formula  symmetry  system  experiment  theory  remark  ω_max(Γ) [1/cm]
tetragonal Au2InPd2Sb  #115  -  -  PET-OMAD-S (machine-learned potential)  without LO-TO splitting  176
tetragonal YIn4P5  #119  -  -  r2SCAN  without LO-TO splitting  346
monoclinic In3GaSeS3  #6  ε_biax = -3% in the (001) plane  -  HSE06  without LO-TO splitting  352
monoclinic K2CoF2Br2  #12  ε_biax = +2% in the (001) plane  -  r2SCAN  without LO-TO splitting  468
chalcopyrite AgGaS2  -  ε_biax = +1.5% in the (110) plane  unstrained AgGaS2 (I-42d): highest zone-centre phonon 368 cm⁻¹ (a transverse E mode)  PET-OMat-S (machine-learned potential)  without LO-TO splitting  325
cubic La6LuScO2  #225  ε_biax = +1% in the (001) plane  -  HSE06  without LO-TO splitting  301
tetragonal ordered Ba0.8Ca0.2S  #139  -  -  PET-OMat-S+D3(BJ) (machine-learned potential)  without LO-TO splitting  292
tetragonal Mg2Nb2Zr  #139  -  -  r2SCAN  without LO-TO splitting  249
trigonal LaScNi2Sn2  #164  at 1 GPa  -  HISS  without LO-TO splitting  245
tetragonal BiTaS4  #88  -  -  MACE-MPA-0 (machine-learned potential)  without LO-TO splitting  374
trigonal LiInS2  #164  -  LiInS2 (Pna21): highest zone-centre phonon 400.4 cm⁻¹ (single crystal, polarized infrared reflectivity fit)  SevenNet-0 (machine-learned potential)  without LO-TO splitting  266
rhombohedral ordered Hg0.4Zn0.6S  #160  +1% uniaxial deformation along [11-20]  -  Stillinger-Weber (force field)  without LO-TO splitting  453
tetragonal ordered Zn0.5Cd0.5O  #123  +3.6% uniaxial deformation along [001]  -  HSE06  without LO-TO splitting  433
monoclinic Cu2SbNS8  #5  -  -  rVV10  without LO-TO splitting  610
hexagonal FrLuTe2  #194  -  -  optB86b-vdW  without LO-TO splitting  153
rhombohedral ScTl2InCl6  #146  -3% uniaxial deformation along [1-100]  -  PBEsol  without LO-TO splitting  270